Simulation summary

Calculations on orthorhombic BiCuS2 (#62) (+3% uniaxial strain along [100]) with GLLB-SC yield a calculated Eg^dir of 1.416 eV. Experimentally, unstrained BiCuS2 (Pnma) has a band gap of 1.65 eV (approximate value).
Calculations on cubic perovskite ZrPbO3 with RPBE yield a calculated Eg^dir of 2.381 eV.
Calculations on Cd2Zn2Se3Te (Cm) (-4.5% biaxial strain in the (001) plane) with r2SCAN meta-GGA yield a calculated Eg^dir of 0.599 eV.
With GLLB-SC, we obtain for rock-salt NaCl (Fm-3m) a calculated Eg^dir of 9.550 eV. In the lab, NaCl (Fm-3m) shows a band gap of 8.75 eV (at an uncertain temperature).
With PW91, we obtain for cubic perovskite AlYO3 a calculated Eg^dir of 3.452 eV.
With HSE06@PBE, we obtain for trigonal Sn2SSe3 (#164) (at 1.5 GPa) a calculated Eg^dir of 1.592 eV.
Calculations on monoclinic TiZr2HfO8 (#8) (at 12 GPa) with PW91 yield a calculated Eg^dir of 3.181 eV.
With GW (G0W0 from PBE), we obtain for orthorhombic RuSe2 (#58) (-0.8% uniaxial strain along [010]) a calculated Eg^dir of 1.173 eV.
With PBE0@PBE, we obtain for trigonal Al2InN3 (#156) (-1.5% biaxial strain in the (0001) plane) a calculated Eg^dir of 2.905 eV.
Calculations on tetragonal CdAs2 (#98) with DFT-LDA yield a calculated Eg^dir of 0.837 eV.
With HSE06@PBE, we obtain for Ruddlesden-Popper PbBa2O4 a calculated Eg^dir of 2.883 eV.
With GW (G0W0 from LDA), we obtain for orthorhombic TaAlO4 (#65) (+2% biaxial strain in the (100) plane) a calculated Eg^dir of 3.758 eV.
With GFN1-xTB (tight binding), we obtain for cubic SiGe7 (#215) (+1% biaxial strain in the (110) plane) (remark: doubtful: the gap is so narrow that the bands may be crossed or inverted) a calculated Eg^dir of 0.040 eV.
With rVV10, we obtain for SnGe7SSe7 (Pm) (+1.5% uniaxial strain along [001]) a calculated Eg^dir of 0.735 eV.
With r2SCAN meta-GGA, we obtain for hexagonal Mo3WS8 (#187) (+2% biaxial strain in the (0001) plane, other dimensions held) a calculated Eg^dir of 1.465 eV.
With GW (G0W0 from PBEsol), we obtain for anatase TiO2 a calculated Eg^dir of 3.952 eV. When it is measured, the smallest direct gap is 3.5 eV (anatase).
With GGA-PBE, we obtain for rhombohedral Sn3TiS7Te (#160) (remark: doubtful: the gap is so narrow that the bands may be crossed or inverted) a calculated Eg^dir of 0.318 eV.
Calculations on monoclinic HfSi3O8 (#5) with HSE06 hybrid DFT yield a calculated Eg^dir of 6.778 eV.
Calculations on delafossite TaCuN2 with WC yield a calculated Eg^dir of 0.822 eV.
With GGA-PBE, we obtain for β-Si3N4 (+3% uniaxial strain along [11-20]) a calculated Eg^dir of 4.490 eV. As measured, unstrained Si3N4 (cubic spinel, Fd-3m) has a band gap of 4.8 eV (powder, soft X-ray absorption and emission spectroscopy).
Calculations on monoclinic MoW3S4Se4 (#8) (+0.8% biaxial strain in the (100) plane) with PBE0@PBE yield a calculated Eg^dir of 2.530 eV.
Calculations on InF3 (Pm-3m) (-1.2% biaxial strain in the (001) plane) with DFT-LDA yield a calculated Eg^dir of 4.256 eV. In experiments on unstrained InF3 (R-3c), the band gap is 8.2 eV.
Calculations on beta-quartz SiO2 (+1.2% shear strain between [0001] and [11-20]) with HSE06@PBE yield a calculated Eg^dir of 7.636 eV. As measured, unstrained SiO2 (P42/mnm) has an optical gap of 8.75 eV (single crystal, 290 K, optical absorption threshold).
With HSE06 hybrid DFT, we obtain for tetragonal TiPbO3 (#99) a calculated Eg^dir of 3.916 eV.